ordered Sc2In0.5Ga0.5C in P-6m2 by HSE06 -> density of electronic states g(E) within roughly 0.2 eV on either side of the Fermi level 0.248 states/eV per atom
CaCu2SeS in C2/m by PET-MAD-S 1.6 (machine-learned potential) -> heat of formation -1.05 eV/atom
Pt7Ga in Fm-3m, on the lattice of Rh7Ga by LDA (remark: doubtful) -> density of electronic states g(E) within roughly 0.2 eV on either side of the Fermi level 0.993 states/eV per atom
Pb2TeSe4S2 in C2 by rVV10 -> density of electronic states g(E) within roughly 0.2 eV on either side of the Fermi level 0.506 states/eV per atom
HfNbCu in P4/nmm by AM05 -> heat of formation -0.10 eV/atom
CsTlSnCl5Br in Imm2 by mBEEF -> heat of formation -1.45 eV/atom
ZrLiSi in P-6m2 by RPA@r2SCAN -> heat of formation -0.43 eV/atom
Li5Pd in P-62m by SCAN+rVV10 -> density of electronic states g(E) within roughly 0.2 eV on either side of the Fermi level 0.319 states/eV per atom
ZrCoNiSi2 in I-4m2, -2% uniaxial strain along [001] by HISS -> density of electronic states g(E) within roughly 0.2 eV on either side of the Fermi level 0.225 states/eV per atom, spin polarisation in the vicinity of the Fermi level 16.69 %, maximum local spin moment 1.597 Bohr magnetons, ΔE vs. the undeformed cell 3.767 meV/atom, uniaxial stress (tension positive) -4.586 GPa
cubic perovskite CsMgCl3 by rev-vdW-DF2 -> cell volume per atom 26.6 A^3/atom
SnO2 in C2/m by DD-r2SCANH -> calculated bandgap 4.80 eV [experimental value: SnO2 (P42/mnm): band gap 3.6 eV (n-type)]
Li2Mg2TlGaO6 in C2 by PBEsol (remark: without LO-TO splitting) -> highest-frequency Γ mode without LO–TO splitting 575 cm⁻¹
Pt2PdB in Imma by PBEsol -> bulk modulus K 220 GPa
AuInSe2 in R-3m by optB88-vdW -> density of electronic states g(E) within roughly 0.2 eV on either side of the Fermi level 0.124 states/eV per atom
Ag2Sn in P-1 by HSE06 -> calculated bandgap 0.00 eV
LaRhSn3 in I4mm by revTPSS -> calculated bandgap 0.00 eV
Ca2MoO5 in C2, at 9 GPa by HSEsol -> cell volume per atom 13.3 A^3/atom
T′-La2CuO4, +1% biaxial strain in the (110) plane by HSE06 -> cell volume per atom 14.5 A^3/atom [experimental value: unstrained La2CuO4 (Cmce): volume 13.58 Å³/atom (diffraction)]
YPd6Sb in P4/mmm by MACE-MPA-0 (machine-learned potential) -> C44 52.39 GPa, ν_VRH 0.361, polycrystalline longitudinal sound velocity 4.418 km s⁻¹, polycrystalline transverse sound velocity 2.058 km s⁻¹, Debye temperature from elastic wave velocities 267.5 K
ordered GaSb0.75P0.25 in P-43m by LAK -> cell volume per atom 28.0 A^3/atom
WNi in P4/mmm by vdW-DF2 -> calculated bandgap 0.00 eV
ordered SrZn2In0.5Ga0.5Ge in Amm2 by HSE06 (remark: without LO-TO splitting) -> highest-frequency Γ mode without LO–TO splitting 224 cm⁻¹
Ag3Al5 in P4mm by MS-B86bl -> density of electronic states g(E) within roughly 0.2 eV on either side of the Fermi level 0.274 states/eV per atom
TaMo2N in C2/m, on the lattice of TaV2N by PBEsol -> lowest ω_opt(Γ) (< 0 if imaginary) 158.7 cm⁻¹
ZnCd3SSe2Te in Cm by HSE06 -> cell volume per atom 27.9 A^3/atom
TaTiCo6 in P4/mmm by r²SCAN -> cell volume per atom 11.4 A^3/atom
Sc6BiSbPS3 in C2 by r²SCAN -> crystallographic density Dx 4.870 g/cc, average nearest-neighbor distance ⟨dNN⟩ 2.662 angstrom, unit-cell edge length a 6.749 angstrom, b lattice parameter 11.65 angstrom, unit-cell edge length c 6.704 angstrom, lattice parameter β (conventional cell) 109.7 degrees
ZrNbV2N4 in Pmm2 by SCAN -> density of electronic states g(E) within roughly 0.2 eV on either side of the Fermi level 0.467 states/eV per atom
BaAg2HfSe4 in I222 by PET-OMat-S+D3(BJ) (machine-learned potential) -> shear modulus (VRH average) 8.46 GPa, VRH Young's modulus 23.52 GPa, ν_VRH 0.390, polycrystalline longitudinal sound velocity 2.700 km s⁻¹, polycrystalline transverse sound velocity 1.148 km s⁻¹, Debye temperature from elastic wave velocities 128.2 K
Te2As2S in R-3m by rev-vdW-DF2 (remark: doubtful) -> hole effective mass mh* harmonically averaged over directions 0.350 mₑ
LaMnSi in P4/nmm by HSEsol -> density of electronic states g(E) within roughly 0.2 eV on either side of the Fermi level 0.551 states/eV per atom, spin polarisation in the vicinity of the Fermi level -7.68 %, maximum local spin moment 3.749 Bohr magnetons [experimental value: ordered moment 3.27 μB (powder, for Mn, 1.4 K, neutron diffraction)]
ordered Mg0.5Cd0.25Hg0.25Te in P3m1, -2% biaxial strain in the (0001) plane by SevenNet-l3i5+D3(BJ) (machine-learned potential) -> lowest ω_opt(Γ) (< 0 if imaginary) 16.35 cm⁻¹